Computed values

Ga2AlP3 (P3m1)
functional: GGA-PBE
average volume per atom: 21 Å3/atom

monoclinic Sn2Ge2SSe3 (Pm), P = 4.5 GPa
functional: r2SCAN+rVV10
average volume per atom: 22 Å3/atom

double perovskite Cs2CuInBr6
functional: PBE+D3
average volume per atom: 32 Å3/atom

GaTe, 2D sheet, in-plane ε_xx = ε_yy = +1%
functional: DFT-LDA
average electron effective mass: 0.27 m₀

wurtzite-derived ZnSiN2, (010) biaxial strain, ε = -1%
functional: GGA-PBE
cell parameter a: 5.230 Å
b-axis length: 6.355 Å
cell length c: 5.021 Å
crystal density: 4.834 g/cm^3
average nearest-neighbour interatomic distance: 1.823 Å
shortest N–neighbor distance in the first coordination shell: 1.744 Å
experiment: ZnSiN2 (Pna21): a = 5.246, b = 6.28, c = 5.022 Å (powder XRD, on the paper's own axes)

ZrCuSiAs-type LaMnAsO (P4/nmm), at 4 GPa
functional: HSE
computed minimum direct band gap: 1.745 eV
maximum site-projected spin moment: 4.065 Bohr magnetons
experiment: LaMnAsO (P4/nmm) at ambient pressure: band gap 1.0 eV (approximate); LaMnAsO (ZrCuSiAs type, P4/nmm) at ambient pressure: ordered moment 3.34 μB (for Mn, neutron scattering)

tetragonal Al3PAs2 (I-4m2), cell parameters taken from Ga3PAs2
functional: DFT-LDA
bulk elastic modulus: 87 GPa

GaAl2As3 (Imm2)
functional: GGA-PBEsol
bulk elastic modulus: 71 GPa

tetragonal GdPt2Si2 (I4/mmm)
functional: MACE-MPA-0 (machine-learned potential)
average volume per atom: 17 Å3/atom
experiment: GdPt2Si2 (P4/nmm): volume 17.17 Å³/atom (diffraction)

tetragonal Fe2Pt3Pd3 (P-4m2)
functional: r²SCAN
computed band-gap energy: 0.0 eV

trigonal PbSi3C4 (P3m1)
functional: r2SCAN0
computed band-gap energy: 1.9 eV

monoclinic TaBiV2O10 (Pm)
functional: GGA-PBE
E_f: -2.0 eV/atom

LiRuZn2 (Fm-3m)
functional: GGA-PBEsol
elastic stiffness constant C44: 83.24 GPa
Poisson's ratio (Hill): 0.345

trigonal SnMoS4 (P3m1), cell parameters taken from SnMoSe4
functional: vdW-DF
remark: doubtful
mean density of states in a window of roughly ±0.2 eV centred on E_F: 0.679 states/eV per atom

tetragonal In2GaAlN4 (I-42m)
functional: LAK
remark: doubtful: it includes the strain energy of another functional's geometry
ΔE vs. I-4 order: 37.88 meV atom⁻¹

cubic Ti (Im-3m)
functional: GFN1-xTB (tight binding)
average volume per atom: 18 Å3/atom
experiment: volume 17.68 Å³/atom (298 K, diffraction)

wurtzite SnC
functional: WC
computed band-gap energy: 0.7 eV

HgSbSeS2, 2D sheet
functional: HSE06@PBE
E_vac − E_VBM: 6.4 eV

CdMnSe2 (Cm), +2.25% uniaxial strain along [001]
functional: r²SCAN
remark: doubtful
hole effective mass m_h* harmonically averaged over directions: 0.444 m₀

MnAl (Pm-3m)
functional: DFT-LDA
crystal density: 5.691 g/cm^3
average nearest-neighbour interatomic distance: 2.495 Å
cell parameter a: 2.881 Å
average distance from the Al site to its 8 nearest neighbors: 2.495 Å
experiment: a = 2.98 Å (CsCl type); MnAl (τ (L1_0), P4/mmm): density 5.2 g/cm³

triclinic Mg4SSeTe2 (P1)
functional: r2SCAN+D4
remark: doubtful: it includes the strain energy of another functional's geometry
E_f: -1.3 eV/atom

NbWAl6 (P4/mmm), at 4 GPa
functional: r²SCAN
average volume per atom: 15 Å3/atom

tetragonal CaMnAsBi (I4/mmm), (001) biaxial strain, ε = +4.5%
functional: HSE03
net magnetization: 0.0 μB/atom

rock-salt LaS (Fm-3m)
functional: GGA-PBEsol
cell parameter a: 5.804 Å
crystal density: 5.809 g/cm^3
average nearest-neighbour interatomic distance: 2.902 Å
shortest La–neighbor distance in the first coordination shell: 2.902 Å
first-shell La bond distance (max.): 2.902 Å
experiment: a = 5.842 Å (NaCl type), density 5.61 g/cm³ (cubic, 298 K)

trigonal CdAs2O6 (P-31m)
functional: PET-OMat-S (machine-learned potential)
min. optical phonon freq. at Γ (imag. as negative): 123.6 cm^-1

rhombohedral SbGaAs2 (R3m)
functional: HSE
computed band-gap energy: 0.0 eV

tetragonal Mg4CBr4 (I4/mmm), P = 6 GPa
functional: SevenNet-l3i5 (machine-learned potential)
average volume per atom: 19 Å3/atom

tetragonal HfZrO4 (P-4m2)
functional: vdW-DF-C09
remark: doubtful
hole effective mass m_h* harmonically averaged over directions: 1.579 m₀

rhombohedral HfZrSe4 (R-3m), P = 6 GPa
functional: HSE03
computed band-gap energy: 0.0 eV

orthorhombic Ba2SrTi3O9 (Amm2)
functional: GGA-PBE
remark: doubtful: it includes the strain energy of another functional's geometry
E_f: -3.1 eV/atom

monoclinic BaSrTi2O6 (Pm), P = 3 GPa
functional: GGA-PBEsol
remark: doubtful
hole effective mass m_h* harmonically averaged over directions: 1.146 m₀

zinc-blende ZnSe (F-43m)
functional: GGA-PBE
bulk elastic modulus: 56 GPa
experiment: bulk modulus 59.5 GPa